Within revTPSS, MgO$_2$ (space group R-3m, no. 166) (remark: doubtful: it includes the strain energy of another functional's geometry) is found to have a formation energy of -1.67 eV per atom. Experimentally, MgO2 (Pa-3) has a formation enthalpy of -148.9 kcal/mol (298 K).
Within revTPSS, HfTi$_2$ZrO$_8$ (space group Pmm2, no. 25) (remark: doubtful: it includes the strain energy of another functional's geometry) is found to have a formation energy of -3.23 eV per atom.
TaNb$_7$N$_8$ (space group Fmm2, no. 42) was studied in PET-MAD-S 1.6 (machine-learned potential), where its formation energy equals -1.37 eV per atom.
ZrNb$_3$O$_8$ (space group C222, no. 21) was studied in DFT-PBEsol, where its formation energy equals -2.76 eV per atom.
Within PET-OMat-S (machine-learned potential), WAl2B2 (space group Imm2) is found to have a formation energy of 0.14 eV per atom.
Li$_2$SnO$_3$ (space group C2/c, no. 15) was studied in DFT-r2SCAN (remark: doubtful: it includes the strain energy of another functional's geometry), where its formation energy equals -2.05 eV per atom.
Within DFT-PBE, HGaO$_2$ (space group Pa-3, no. 205) is found to have a formation energy of -1.43 eV per atom. Experiment gives HGaO2 (Pnma) a formation enthalpy of -705.1 kJ/mol, or -1.827 eV/atom (powder, from solubility measurements and heat-capacity entropy).
Within DFT-PBEsol, Pb$_2$HfZrO$_6$ (space group Fm-3m, no. 225) is found to have a formation energy of -2.58 eV per atom.